Calculated properties

trigonal ordered Ga0.5In0.5N (P3m1)
functional: DFT-PBE
volume: 13.9 Å³/atom

trigonal ordered CuS0.75Se0.25 (P3m1)
functional: MACE-MPA-0 (machine-learned potential)
lowest optical phonon at the zone centre (negative if imaginary): 24.25 cm⁻¹

rhombohedral ZnPt (R-3m)
functional: MACE-MPA-0 (machine-learned potential)
volume: 15.0 Å³/atom
experiment: ZnPt (P4/mmm): volume 14.40 Å³/atom (diffraction)

tetragonal Zr2HfGeO8 (P-4m2)
functional: DFT-PBE
formation energy: -2.86 eV/atom

MnFeGaO4 (Imma)
functional: PBE+U
largest spin moment on one atom: 4.540 μB

monoclinic Cr3V4LuO12 (C2/m)
functional: PBE+U
volume: 10.6 Å³/atom

Ni3Cu3Sn2 (R3m)
functional: PW91
density of states within about 0.2 eV of the Fermi level: 0.447 states/eV per atom

YIn2N3 (Immm)
functional: DFT-PBEsol
electron effective mass: 0.09 m_e

monoclinic Sn3ZrS8 (C2/m)
functional: MACE-MPA-0+D3(BJ) (machine-learned potential)
lowest optical phonon at the zone centre (negative if imaginary): 31.09 cm⁻¹

tetragonal V2LuLaO8 (I-4m2)
functional: DFT-r2SCAN
calculated band gap: 3.26 eV

LaI2, sheet, +3.2% biaxial strain in its plane
functional: DFT-r2SCAN
density of states within about 0.2 eV of the Fermi level: 0.439 states/eV per atom
energy relative to the unstrained cell: 22.01 meV/atom
mean in-plane stress, positive in tension: 1.914 N/m

Sn2SSe (P3m1), on the lattice of Pb2SSe
functional: DFT-PBEsol
mean distance to the nearest neighbour: 2.809 Å
mean distance from the Sn site to its 6 nearest neighbours: 3.037 Å

orthorhombic TaLiO3 (Cmcm)
functional: DFT-PBE
energy relative to the R3c structure: 159.0 meV/atom

SnO, atomically thin sheet, isotropic in-plane strain of +4%
functional: DFT-PBEsol
calculated band gap: 2.45 eV

Mg4SeTe3 (P3m1), +0.75% biaxial strain in the (0001) plane
functional: HSE06@PBE
calculated band gap: 2.71 eV

Zr4Se3Te5 (Pm)
functional: rev-vdW-DF2
density: 6.002 g/cm³
mean distance to the nearest neighbour: 2.790 Å
lattice constant a: 6.616 Å
lattice constant b: 3.827 Å
lattice constant c: 13.55 Å
β of the conventional cell: 90.17 °

monoclinic Pd3FeB4 (Pm)
functional: DFT-PBEsol
density: 9.080 g/cm³
mean distance to the nearest neighbour: 1.996 Å
lattice constant a: 4.191 Å
lattice constant b: 3.076 Å
lattice constant c: 6.169 Å
β of the conventional cell: 105.9 °

tetragonal Al6La (P4/nbm)
functional: MACE-MPA-0 (machine-learned potential)
formation energy: -0.20 eV/atom

hexagonal Cu3Ni (P-6m2)
functional: MACE-MPA-0 (machine-learned potential)
formation energy: 0.02 eV/atom

rhombohedral BiAuTeSe (R3m)
functional: PW91
formation energy: -0.06 eV/atom

tetragonal Hf2SrBaO6 (P4/mmm), +1% [001] uniaxial strain
functional: DFT-r2SCAN
mean transverse strain: -0.188 %

tetragonal VBiO4 (P-4m2), under an applied pressure of 20 GPa
functional: DFT-PBE
lattice constant a: 3.471 Å
lattice constant c: 5.087 Å
density: 8.777 g/cm³
mean distance to the nearest neighbour: 2.093 Å
shortest distance from Bi to its first shell of neighbours: 2.248 Å
longest distance from Bi to its first shell of neighbours: 2.248 Å
experiment: VBiO4 (pucherite, Pbcn) at ambient pressure: density 6.57 g/cm³ (calculated from X-ray cell)

zinc-blende AlAs (F-43m), +0.75% biaxial strain in the (001) plane
functional: GFN1-xTB (tight binding)
volume: 21.8 Å³/atom
experiment: unstrained AlAs (F-43m): volume 22.67 Å³/atom (diffraction)

tetragonal ordered GaP0.6As0.4 (I-4m2)
functional: LAK
calculated smallest direct gap: 1.861 eV
experiment: GaP0.6As0.4 (alloy, F-43m): smallest direct gap 2.16 eV (polycrystal, 1e+17 carriers per cm³, 300 K, electroreflectance)